Simulation summary

Measurements on WMoS2Se2 (alloy, P63/mmc) find an optical gap of 1.74 eV (nanostructure, UV-Vis absorbance). PBE+D3(BJ) gives monoclinic WMoS2Se2 (space group Cm, no. 8) ([001] axis strained uniaxially by +3.6%) a computed band-gap energy of 0.7 eV. r2SCAN predicts that orthorhombic Cr2OTeI2 (space group Pmm2, no. 25) has a computed band-gap energy of 0.0 eV. LDA gives Au3TaS2Te2 (space group Cmm2) (-1.6% biaxial strain in the (010) plane) a computed band-gap energy of 0.6 eV. r2SCAN predicts that tetragonal LiAuSb (space group P4/nmm, no. 129) (ε_biax = -2% in the (100) plane) has a computed band-gap energy of 0.0 eV. PBE gives Ru2Co2CuAl3 (space group P2/m) (+3% biaxial strain in the (001) plane, other dimensions held) a computed band-gap energy of 0.0 eV. PBEsol predicts that TaVMoO8 (space group Cm) (-2% uniaxial strain along [001]) has a computed band-gap energy of 1.1 eV. r2SCAN predicts that trigonal Al3As2Sb (space group P3m1, no. 156) ([1-100] axis strained uniaxially by +1.5%) has a computed band-gap energy of 0.7 eV. HSE06@PBE predicts that SnSi5Ge6 (space group Cm) (+1.2% uniaxial strain along [100]) has a computed band-gap energy of 0.8 eV. HSE06 gives monoclinic MgH4O2Cl2 (space group C2/m, no. 12) (applied [001]–[010] shear of +2.25%) a computed band-gap energy of 6.8 eV. Experiment gives unstrained BaTiO3 (Pm-3m) a band gap of 3.41 eV (thermal gap from high-temperature equilibrium conductivity (above 600 C), conductivity minimum vs PO2). PBE gives cubic perovskite barium titanate (ε_biax = -3% in the (001) plane) a computed band-gap energy of 1.6 eV. PBEsol predicts that monoclinic Ga3AlPSb3 (space group Cm, no. 8) has a computed band-gap energy of 0.0 eV. PBE predicts that Ga4PAs2Sb (space group R3m) (+2% biaxial strain in the (0001) plane) has a computed band-gap energy of 0.0 eV. When unstrained Cu3PSe4 (Pmn21) is measured, the band gap is 1.35 eV (optical band gap). HSEsol predicts that enargite-type copper selenophosphate (ε_biax = -0.5% in the (100) plane) has a computed band-gap energy of 1.1 eV. In the lab, CdAs2 (I4122) shows a band gap of 1.0 eV (approximate value, crystalline). PBE0 gives CdAs2 (space group I4122) a computed band-gap energy of 1.7 eV. r2SCAN gives Cd2ZnSeTe2 (space group Imm2) (+6.75% shear strain between [010] and [001]) a computed band-gap energy of 1.2 eV. PBE predicts that monoclinic Ta2NbCrV2C4 (space group Pm, no. 6) (at the lattice parameters of Ta2HfNbV2C4) has a computed band-gap energy of 0.0 eV. SCAN gives monoclinic Co2TiAl4 (space group Cm, no. 8) ([001] axis strained uniaxially by -1.5%) a computed band-gap energy of 0.0 eV. HSE06@PBE predicts that Tl3BiCl6 (space group Fm-3m) has a computed band-gap energy of 2.1 eV. PBE0@PBE predicts that tetragonal BaCdAsF (space group P4/nmm, no. 129) (+3% strain along the [001] axis, no transverse cell relaxation) has a computed band-gap energy of 2.5 eV. HSE06 gives cubic SrVO3 (space group Pm-3m, no. 221) (at the lattice parameters of SrMoO3) a computed band-gap energy of 0.0 eV. HSE06 predicts that ScGe2SbTe5 (space group P3m1) (-2% biaxial strain in the (0001) plane) has a computed band-gap energy of 0.6 eV. PBE predicts that orthorhombic Na3FeO4 (sodium ferrate(V)) (space group Pmn21, no. 31) (ε_biax = +1.6% in the (001) plane) has a computed band-gap energy of 0.3 eV. PBE0 predicts that Sr3Bi2O8 (space group R-3m) has a computed band-gap energy of 3.4 eV. LDA predicts that InLiO (space group C2/m) has a computed band-gap energy of 0.0 eV. In the lab, unstrained TiN (rock-salt (B1), Fm-3m) shows a band gap of 0 eV (a metal, no gap). PBEsol predicts that rock-salt TiN (space group Fm-3m) (on the lattice of GaN) has a computed band-gap energy of 0.0 eV. HSE06 gives tetragonal Mg5S4Se (space group I4/mmm, no. 139) a computed band-gap energy of 3.6 eV. PW91 gives orthorhombic WMo (space group Cmmm, no. 65) (ε_biax = +0.75% in the (010) plane) a computed band-gap energy of 0.0 eV. HSE06 predicts that monoclinic Mg4CuGaO6 (space group P2/m, no. 10) (at p = 2 GPa) has a computed band-gap energy of 2.1 eV. GW (G₀W₀@PBE) predicts that Mg2CdZnO4 (space group P3m1) (+3.6% biaxial strain in the (11-20) plane) has a computed band-gap energy of 1.5 eV. r2SCAN gives rhombohedral GeC (germanium carbide) (space group R-3m, no. 166) (at the lattice parameters of SiC) a computed band-gap energy of 0.2 eV. PBEsol predicts that YGa2AlN4 (space group Pm) (-0.8% biaxial strain in the (001) plane) has a computed band-gap energy of 1.3 eV. HSE06@PBE gives SnPI (space group Cm) (+1.12% shear strain between [010] and [001]) a computed band-gap energy of 1.0 eV.